First-principles data

Within r2SCAN, the (10-11) surface plane of SrPd3In2 (No. 191) is found to have a surface energy of 1.11 J m-2. Within r2SCAN, La2ReO5 (I4/m) is found to have a r2SCAN electronic dielectric constant of 4.94. Zn2Si2AsP3 (C2) was studied in r2SCAN, where its net magnetization equals 0.00 μB per atom. antifluorite dicalcium silicide was studied in the study of doping limits (r2SCAN, against HSE06's band edges), where its n-type Fermi-level limit below EC equals -1.13 eV and its p-type doping limit relative to the valence band maximum equals 0.53 eV. The (10-11) surface plane of Hf3SiN2 (No. 194) was studied in PBEsol, where its surface energy equals 2.04 J m-2. IrNb9Se20 (P-1) was studied in r2SCAN+rVV10, where its sliding energy barrier equals 2.79 meV/Å² and its sliding energy barrier (higher value if there are two interlayer gaps) equals 2.79 meV/Å². The (1 1 1) surface plane of Ti6Ga2O (No. 225) was studied in r2SCAN (remark: on (111), next to Ti), where its r2SCAN energy of H2 fragments coadsorbed on neighboring sites equals -2.76 eV. Ag7CoCr8Zr8S32 (No. 42) was studied in r2SCAN, where its bulk modulus equals 79 GPa. The (110) surface of MgCd2ZnTe4 (I-4) was studied in band alignment in G0W0 (on r2SCAN's bands), where its ionization energy (G0W0) equals 6.51 eV, its electron affinity χ at the G_0W_0 level equals 4.16 eV, its G0W0 driving force for photocatalytic hydrogen evolution at pH 7 equals -0.13 eV, its depth of the G₀W₀ valence band maximum below the water oxidation level at pH 7 equals 1.26 eV and its lesser of the water reduction and oxidation margins at pH 7 from G_0W_0 band edges of the most stable face equals -0.13 eV. Within G0W0 from r2SCAN (with r2SCAN's spin-orbit coupling added), Mg3ZnS4 (No. 31) is found to have a theoretical G0W0+SOC direct band gap of 5.05 eV and a theoretical G0W0+SOC direct–fundamental gap difference of 0.00 eV. Within r2SCAN, the (0001) surface plane of Zr2Al4C5 (No. 166) is found to have a surface energy of 1.19 J m-2. Within r2SCAN, Hf5N2 (No. 15) is found to have an Ead of F using r²SCAN of -3.18 eV. Within r2SCAN, MnPt4Zn3 (No. 139) is found to have a net magnetization of 0.00 μB per atom. Within the study of doping limits (r2SCAN+rVV10, against HSE06's band edges), Mg2SeS (No. 166) is found to have an n-type Fermi-level limit below EC of -0.11 eV, a p-type doping limit relative to the valence band maximum of -0.20 eV and a doping limit (lesser of n-type and p-type) of -0.20 eV. Within r2SCAN, IrCu3 (No. 62) is found to have a theoretical band gap Eg of 0.00 eV. Within r2SCAN, the (1 0 1) surface plane of AcPtAl (No. 62) (slab: large) is found to have an Ead of H using r²SCAN of -0.642 eV, a r2SCAN Ead(CO) of -1.55 eV and a r2SCAN adsorption energy of H relative to that of CO of 0.90 eV. Within r2SCAN, the (11-20) surface plane of LuGaO3 (No. 185) is found to have an energy of adsorption of H2O at a metal or metalloid ion site of -1.18 eV, an energy of adsorption of NH3 at a metal or metalloid ion site of -1.06 eV and an adsorption energy difference (H2O minus NH3) at a metal or metalloid cation site of -0.12 eV. Within HSE06, BiSbTe3 (R3m) is found to have a theoretical lowest direct bandgap of 0.65 eV and a theoretical E_gap with SO coupling of 0.07 eV. LiPtBi (No. 216) was studied in r2SCAN, where its volume equals 21.2 Å^3/atom. A Be_i center in distorted-rutile niobium dioxide (No. 88) was studied in r2SCAN (remark: may include the filling of a band), where its binding energy (BE) of one additional Be atom equals 0.56 eV. Within PBEsol, HgCd3Te4 (No. 115) is found to have a net magnetization of 0.00 μB per atom. Within r2SCAN+rVV10, In32AsP31 (P-43m) is found to have a net magnetization of 0.00 μB per atom. cobalt digermanide (No. 64) (compare: mixture) was studied in RPBE, where its DFT-RPBE band gap energy Eg equals 0.00 eV. As measured, CoGe2 (phase not stated) has a band gap of 0 eV (metallic, no gap). Within r2SCAN, Ru5Ir4 (R-3m) is found to have a bulk modulus of 358 GPa. Within r2SCANh, AgCu15Si8Se16S8 (No. 1) is found to have a theoretical band gap Eg of 1.82 eV. Within HSE06, AlGeSe3 (No. 148) is found to have a theoretical band gap Eg of 2.13 eV. Y4C5 (No. 55) was studied in PBEsol, where its density ρ equals 4.92 g/cc, its energy relative to the most stable decomposition products equals -9 meV atom⁻¹ and its N(EF) equals 0.36 per eV per atom. The (10-1) surface of Nb2S3 (P21/m) was studied in RPBE (remark: on (10−1), next to Nb), where its dissociative adsorption barrier of gas-phase CO2 (RPBE) equals 1.781 eV, its E_ads(dissociated CO2, adjacent fragments, RPBE) equals 0.21 eV and its RPBE transition-state energy for CO2 dissociation equals 1.78 eV. Within DD-RSH-CAM, orthorhombic MgSiN2 (Pna21) is found to have a theoretical DD-RSH-CAM band gap of 6.49 eV. Measurements on it find a band gap of 5.6 eV (wurtzite-type superstructure, orthorhombic, powder, X-ray absorption and emission spectroscopy). The (001) surface of Ag2SiS3 (P21/c) was studied in HSE06, as a correction to r2SCAN+rVV10, where its HSE06 ionisation potential (IP) for the lowest-energy facet equals 6.08 eV and its depth of the HSE06 conduction band minimum below the vacuum level equals 3.56 eV. Mg2ScSbO6 (No. 146) was studied in r2SCAN+U, scaled to measurement, where its Mn²⁺ luminescence energy from r2SCAN+U equals 1.77 eV. Within RPBE, the (0001) surface plane of Li12Ag6In (No. 148) (remark: on (0001), O next to Li, H to Ag and Li) is found to have an activation barrier Ea for H2O(ads) dissociation calculated with the RPBE functional of 0.23 eV, a RPBE transition-state energy for H2O dissociation of -0.299 eV and an E_ads(dissociated H2O, adjacent fragments, RPBE) of -1.92 eV.